DFT results

When NbTa3K4O12 in Im-3m, cubic is calculated with r2SCAN, the a is 7.983 Å, the volumetric mass density is 6.423 g/cm^3 and the avg. NN distance rNN is 2.160 Å.
We ran r2SCAN+D3(BJ) on ordered PtSe1.2Te0.8 in P3m1, trigonal (external pressure of 2 GPa) and found that its a is 3.864 Å, its c lattice constant is 24.72 Å, its volumetric mass density is 10.18 g/cm^3, its avg. NN distance rNN is 2.577 Å, its d_min(Se–first shell) is 2.544 Å and its first-shell Se bond distance (max.) is 2.566 Å.
We ran r2SCAN on TaNO in I41md (-3% biaxial strain in the (001) plane) and found that its a is 3.796 Å, its c lattice constant is 10.78 Å, its volumetric mass density is 9.022 g/cm^3, its avg. NN distance rNN is 1.949 Å, its d_min(O–first shell) is 1.929 Å and its first-shell O bond distance (max.) is 1.929 Å.
We ran r2SCAN on Pd4Se in P-42_1c, tetragonal (-3% biaxial strain parallel to (001)) and found that its a is 5.114 Å, its c lattice constant is 5.978 Å, its volumetric mass density is 10.72 g/cm^3, its avg. NN distance rNN is 2.432 Å, its d_min(Se–first shell) is 2.432 Å and its first-shell Se bond distance (max.) is 2.547 Å. In the lab, unstrained Pd4Se (P-421c) shows a density of 10.74 g/cm³ (pycnometry). In the lab, unstrained Pd4Se (tetragonal, P-421c) shows a = 5.234, c = 5.647 Å.
When Cd5S2Se3 in R3m is calculated with HSE06, the a is 4.269 Å, the c lattice constant is 52.37 Å, the volumetric mass density is 5.202 g/cm^3, the avg. NN distance rNN is 2.598 Å, the d_min(Cd–first shell) is 2.548 Å and the first-shell Cd bond distance (max.) is 2.661 Å.
When OsHBr6 in C2/m, monoclinic (external pressure of 2 GPa) is calculated with r2SCAN+D3(BJ), the a is 6.277 Å, the cell length b is 10.72 Å, the c lattice constant is 6.215 Å, the volumetric mass density is 5.750 g/cm^3 and the avg. NN distance rNN is 2.151 Å.
When Mo9W2Nb in Immm, orthorhombic is calculated with r2SCAN, the a is 4.478 Å, the cell length b is 8.946 Å, the c lattice constant is 9.497 Å, the volumetric mass density is 11.56 g/cm^3, the avg. NN distance rNN is 2.722 Å and the d_min(W–first shell) is 2.730 Å.
When ordered Mg0.75Zn0.25O in Pmm2, orthorhombic (-1.5% biaxial strain parallel to (001)) is calculated with r2SCAN, the a is 3.427 Å, the cell length b is 4.156 Å, the c lattice constant is 6.123 Å, the volumetric mass density is 3.852 g/cm^3, the avg. NN distance rNN is 2.005 Å and the d_min(Mg–first shell) is 1.993 Å.
When ZnLiKO2 in P3m1, trigonal is calculated with r2SCAN, the a is 3.349 Å, the c lattice constant is 6.465 Å, the volumetric mass density is 3.791 g/cm^3 and the avg. NN distance rNN is 2.117 Å.
We ran r2SCAN on GaZn2NaO4 in I-42m, tetragonal (+1% biaxial strain parallel to (110)) and found that its a is 4.829 Å, its c lattice constant is 8.468 Å, its volumetric mass density is 4.836 g/cm^3, its avg. NN distance rNN is 1.935 Å, its d_min(Zn–first shell) is 1.988 Å and its first-shell Zn bond distance (max.) is 1.994 Å.
When PbCdCu2S2Te2 in Fmm2, orthorhombic (external pressure of 2 GPa) is calculated with r2SCAN, the a is 8.359 Å, the cell length b is 8.285 Å, the c lattice constant is 11.78 Å, the volumetric mass density is 6.239 g/cm^3, the avg. NN distance rNN is 2.434 Å and the average of the 4 shortest interatomic distances from the Pb site is 2.739 Å.
We ran HSE06 on Cu2MnSiSe4 in I-42m and found that its a is 5.678 Å, its c lattice constant is 10.98 Å, its volumetric mass density is 4.936 g/cm^3, its avg. NN distance rNN is 2.365 Å, its d_min(Se–first shell) is 2.294 Å and its first-shell Se bond distance (max.) is 2.581 Å.
We ran HSE06+D3 on hydrogen bromide phase III (external pressure of 0.5 GPa) and found that its a is 6.318 Å, its cell length b is 5.219 Å, its c lattice constant is 5.490 Å, its volumetric mass density is 2.969 g/cm^3, its avg. NN distance rNN is 1.441 Å and its d_min(H–first shell) is 1.441 Å. Measurements on HBr (Cmc21) find a = 6.12, b = 5.44, c = 5.614 Å (diffraction, on the paper's own axes). Measurements on HBr (cubic, Fm-3m) at ambient pressure find a density of 2.78 g/cm³ (100 K).
We ran HSE06 on RaLi4Sb2 in R-3m, rhombohedral and found that its a is 4.789 Å, its c lattice constant is 26.90 Å, its volumetric mass density is 4.637 g/cm^3 and its avg. NN distance rNN is 2.924 Å.
We ran r2SCAN on ordered Ga0.5Al0.5P in I-42d, tetragonal (+1.5% biaxial strain parallel to (001)) and found that its a is 5.543 Å, its c lattice constant is 10.78 Å, its volumetric mass density is 3.183 g/cm^3, its avg. NN distance rNN is 2.378 Å, its d_min(Al–first shell) is 2.378 Å and its first-shell Al bond distance (max.) is 2.378 Å.
When Sn2Zn2Cu4Se7S in P1, triclinic (external pressure of 3 GPa) is calculated with r2SCAN, the a is 6.513 Å, the cell length b is 6.816 Å, the c lattice constant is 7.838 Å, the volumetric mass density is 5.761 g/cm^3, the avg. NN distance rNN is 2.360 Å and the d_min(Zn–first shell) is 2.335 Å.
We ran PBEsol on Sn2Cd2PAs3 in C2, monoclinic and found that its a is 13.30 Å, its cell length b is 6.066 Å, its c lattice constant is 6.032 Å, its volumetric mass density is 5.483 g/cm^3, its avg. NN distance rNN is 2.570 Å and its β (conventional cell) is 116.7 degrees.
We ran r2SCAN on KRb3Pt2H4 in P-4m2 and found that its a is 5.703 Å, its c lattice constant is 8.012 Å, its volumetric mass density is 4.396 g/cm^3, its avg. NN distance rNN is 2.143 Å, its d_min(H–first shell) is 1.657 Å and its first-shell H bond distance (max.) is 1.657 Å.
When MnF2Cl2 in P2/c, monoclinic (external pressure of 4.5 GPa) is calculated with r2SCAN+rVV10, the a is 4.804 Å, the cell length b is 6.782 Å, the c lattice constant is 4.835 Å, the volumetric mass density is 3.506 g/cm^3, the avg. NN distance rNN is 1.945 Å and the average of the 6 shortest interatomic distances from the Mn site is 1.975 Å.
When δ′-dititanium nitride in I4_1/amd, tetragonal (-1% biaxial strain parallel to (001)) is calculated with r2SCAN, the a is 4.087 Å, the c lattice constant is 8.905 Å, the volumetric mass density is 4.900 g/cm^3, the avg. NN distance rNN is 2.051 Å, the d_min(N–first shell) is 2.051 Å and the first-shell N bond distance (max.) is 2.055 Å. Experimentally, unstrained Ti2N (P42/mnm) has a density of 4.913 g/cm³ (X-ray density). Experimentally, unstrained Ti2N (α, tetragonal, I41/amd) has a = 4.14, c = 8.805 Å.
When WTaS3Te in P3m1, trigonal is calculated with r2SCAN+D3(BJ), the a is 3.334 Å, the c lattice constant is 12.64 Å, the volumetric mass density is 8.030 g/cm^3, the avg. NN distance rNN is 2.490 Å, the d_min(Ta–first shell) is 2.466 Å and the first-shell Ta bond distance (max.) is 2.471 Å.
We ran r2SCAN on B3N2P in I-4m2, tetragonal (+0.75% biaxial strain parallel to (110)) and found that its a is 2.791 Å, its c lattice constant is 11.95 Å, its volumetric mass density is 3.261 g/cm^3, its avg. NN distance rNN is 1.682 Å, its d_min(N–first shell) is 1.642 Å and its first-shell N bond distance (max.) is 1.649 Å.
When Li2BaCaSb2 in P-3m1 is calculated with HSE06, the a is 4.831 Å, the c lattice constant is 8.270 Å, the volumetric mass density is 4.320 g/cm^3, the avg. NN distance rNN is 3.004 Å and the average distance d_avg from Sb to the 3 nearest atoms is 2.820 Å.
We ran PBEsol on NiMnBaSb2 in F222, orthorhombic and found that its a is 6.329 Å, its cell length b is 6.331 Å, its c lattice constant is 11.60 Å, its volumetric mass density is 7.068 g/cm^3, its avg. NN distance rNN is 2.768 Å and its average distance d_avg from Sb to the 4 nearest atoms is 2.569 Å.